Calculated properties

RuTa2Sc (Immm), (1 0 0) surface, 9.5 Å thick film | PBEsol | calculated electronic band gap 0.0 eV
Ag3SeF2 (Immm) | HSE06 | calculated electronic band gap 0.0 eV
Y3Zn2Al3 (Cmcm) | HSEsol | calculated electronic band gap 0.0 eV
Te2As2S (R-3m) | rVV10 | calculated electronic band gap 0.4 eV
alpha-AlAgO2, (10-10) surface, 6.7 Å thick film | HSE06 | calculated electronic band gap 0.0 eV; vs measured: bulk AlAgO2 (3-layer polytype, R-3m): band gap 3.2 eV (powder, diffuse reflectance)
BaSi2 (C2/m), (010) surface, 8.3 Å film | r2SCAN | calculated electronic band gap 0.0 eV; vs measured: bulk BaSi2 (Pnma): band gap 1.3 eV
MoW2Nb, slab model of the (010) surface, slab thickness of about 9 Å, indexed in the ordered cell, Mo atoms nearest the surface replaced with Ta | rev-vdW-DF2 | calculated electronic band gap 0.0 eV
PdY2Ge2 (P4/mbm) | HSE06 | calculated electronic band gap 0.0 eV
AgCl (R3m), (11-20) surface, 4.2 Å film | HSE06 | calculated electronic band gap 3.4 eV; vs measured: bulk AgCl (rock-salt, Fm-3m): band gap 3.3 eV (indirect)
Al3Ga2P3Sb2 (Imm2), (1 0 0) surface, 8.1 Å thick film | HSE06 | calculated electronic band gap 1.7 eV
In2Hf5, slab model of the (100) surface, approximately 13 Å thick, {211} in cubic notation, with scandium replacing the outermost hafnium | HSE06 | calculated electronic band gap 0.0 eV
Ba2Zn, (110) film, about 12 Å thick | HSE12 | calculated electronic band gap 0.0 eV
TiO2(B) | PBEsol | calculated electronic band gap 2.8 eV; vs measured: band gap 3.0 eV (TiO2 (B), n-type)
Co3Fe4 (R-3m), (0001) surface, 17.0 Å thick film | HSE06 | calculated electronic band gap 0.0 eV
BaPdPb3 (Fmm2) | HSE06 | calculated electronic band gap 0.0 eV
CrTl2NaCl6 (P-3m1), (10-10) surface, 17.9 Å thick film | PBEsol | calculated electronic band gap 1.6 eV